Computed values

Crystal & Space group & Functional & Remark & B$_{0}$ [GPa] & expt. \\
\hline
MgSnAt$_{4}$ & C2/m & rVV10 & - & 18 & - \\
Sc$_{2}$Rh$_{4}$Zn$_{2}$B & I4/mmm & HSE06 hybrid DFT & - & 162 & - \\
Ti2Co2Pd & P4/mbm & PET-OMat-S (machine-learned potential) & - & 169 & - \\
Ni$_{2}$AuZn & P4/mmm & SevenNet-l3i5 (machine-learned potential) & - & 143 & - \\
Al$_{2}$BiBO$_{6}$ & C2 & SevenNet-0 (machine-learned potential) & - & 82 & - \\
Cs$_{3}$RbCd$_{2}$Sn$_{2}$Te$_{8}$ & P222 & PET-MAD-S 1.6+D3(BJ) (machine-learned potential) & - & 19 & - \\
ordered Cd$_{0.2}$Hg$_{0.8}$Se$_{0.2}$S$_{0.2}$Te$_{0.6}$ & Pm, #6 & PET-MAD-S 1.6 (machine-learned potential) & - & 41 & - \\
wolframite-type ScTaO$_{4}$ & P2/c & r2SCAN meta-GGA & - & 191 & - \\
V4CrMn & P4/mmm & GGA-PBEsol & - & 231 & - \\
Zr$_{4}$AsSe$_{3}$S$_{2}$ & C2/m & SevenNet-0 (machine-learned potential) & - & 56 & - \\
V2WSi6 & C222 & MACE-MPA-0 (machine-learned potential) & - & 256 & - \\
ZrTiCoPd & P4mm & EAM (force field) & doubtful: it relaxed to a cell whose proportions differ from the given one's by over 8% & 145 & - \\
ScAlO$_{3}$ perovskite & Pnma & SevenNet-0 (machine-learned potential) & - & 203 & bulk modulus = 218 GPa (isothermal equation of state from diffraction to 5.2 GPa) \\
La$_{4}$Fe$_{2}$AlGaC$_{2}$ & I4/mmm & r2SCAN meta-GGA & - & 55 & - \\
BaIn$_{3}$Bi$_{2}$ & C2/m & r2SCAN meta-GGA & - & 27 & - \\
TaWMo$_{3}$ & I4mm & SevenNet-0 (machine-learned potential) & - & 236 & - \\